Formula & Symmetry & Theory & Remark & Result & experimental value \\
\hline
NaRuO3 & R-3c & DFT (r2SCAN) & - & calculated direct band gap 0.75 eV & - \\
Cs₃F₉Mn₂ & C2 & r2SCAN+U+rVV10 & - & calculated direct band gap 1.55 eV & - \\
AsAuNa₂ & P3₁21 & hybrid DFT (HSE06) & - & calculated direct band gap 1.65 eV & - \\
CoF₃He & I4₁/amd & r2SCAN+U & - & calculated direct band gap 2.03 eV & - \\
CaO₂ (calcium dioxide) & C2/c & hybrid DFT (HSE06) & - & calculated direct band gap 5.84 eV & - \\
CsBa2Br4Cl & I4/mcm & hybrid DFT (HSE06) & - & calculated direct band gap 5.57 eV & - \\
AgSe₂Y & P2₁2₁2₁ & hybrid DFT (HSE06) & - & calculated direct band gap 1.99 eV & - \\
Cl₆I₃Sb & C2/m & HSEsol & - & calculated direct band gap 2.34 eV; calculated fundamental gap including spin–orbit effects 2.18 eV; density 2.88 g cm⁻³; E_compound − E_competing phases 6 meV/atom & - \\
LuS₂Tl & R3̄m & HSE06+D3 & - & calculated direct band gap 3.19 eV; density 7.65 g cm⁻³; E_compound − E_competing phases -41 meV/atom & - \\
N₃NaOP₂ & P1 & hybrid DFT (HSE06) & - & calculated direct band gap 6.43 eV; density 2.88 g cm⁻³; E_compound − E_competing phases 49 meV/atom & - \\
O₆TeWZn & P3 & DFT (r2SCAN) & - & calculated direct band gap 3.13 eV & - \\
Be₂F₈NaRb₃ & P3̄m1 & DFT (r2SCAN) & - & calculated direct band gap 7.85 eV & - \\
HgO₂Sr & P2/c & hybrid DFT (HSE06) & - & calculated direct band gap 4.32 eV & - \\
Ba2MnIF5 & P21/m & DFT (r2SCAN) & - & calculated direct band gap 4.11 eV & - \\
CuMgP₂Y & P3m1 & hybrid DFT (HSE06) & - & calculated direct band gap 1.96 eV & - \\
Cu₂P₄Sr₃Zn₂ & P3̄m1 & hybrid DFT (HSE06) & - & calculated direct band gap 0.96 eV & - \\
NaAsF₆ (sodium hexafluoroarsenate(V)) & Fm3̄m & hybrid DFT (HSE06) & - & calculated direct band gap 8.11 eV & - \\
Na₂Si₂O₅ (disodium disilicate) & Ccc2 & DFT (r2SCAN) & - & calculated direct band gap 5.16 eV & - \\
La₂LiO₆V & P2₁/c & DFT-PBE & - & calculated direct band gap 1.96 eV & - \\
BaN₃W & P2₁/c & hybrid DFT (HSE06) & - & calculated direct band gap 2.34 eV & - \\
KFeTe2 & C2/m & DFT (r2SCAN) & - & calculated direct band gap 0.90 eV & - \\
antiperovskite BrORb₃ & - & hybrid DFT (HSE06) & - & calculated direct band gap 1.61 eV & - \\
La₂Mg₃N₄ & P3̄m1 & hybrid DFT (HSE06) & - & calculated direct band gap 2.10 eV & - \\
AgLaO₂ & R3̄m & DFT-PBE & - & calculated direct band gap 3.16 eV & - \\
zircon-type praseodymium chromate(V) & - & r2SCAN+U & 4f levels left out & calculated direct band gap 0.48 eV & - \\
Tl2HfF6 & Fm-3m & r2SCAN+U & - & calculated direct band gap 5.28 eV & - \\
Ga₂P₂Sr & R3̄m & hybrid DFT (HSE06) & - & calculated direct band gap 0.96 eV & - \\
B-tantalum(V) oxide & - & hybrid DFT (HSE06) & - & calculated direct band gap 4.93 eV; calculated fundamental gap including spin–orbit effects 4.71 eV; density 8.73 g cm⁻³; E_compound − E_competing phases 9 meV/atom & Ta2O5 (Amm2): band gap 4.0 eV (powder, diffuse reflectance); Ta2O5 (phase not stated): band gap 4.0 eV (n-type), density 8.2 g/cm³ (printed as specific gravity) \\
MgO₄Pm₂ & Pbam & hybrid DFT (HSE06) & 4f levels left out & calculated direct band gap 3.86 eV & - \\
As₂BaCa₂ & P3̄m1 & r2SCAN+rVV10 & - & calculated direct band gap 1.80 eV & - \\
BaZnO₂ (barium zinc oxide) & I4̄2d & HSEsol & - & calculated direct band gap 4.01 eV; density 6.38 g cm⁻³; E_compound − E_competing phases 95 meV/atom & - \\
SrCu2(BO3)2 & I-42m & hybrid DFT (HSE06) & - & calculated direct band gap 3.97 eV & - \\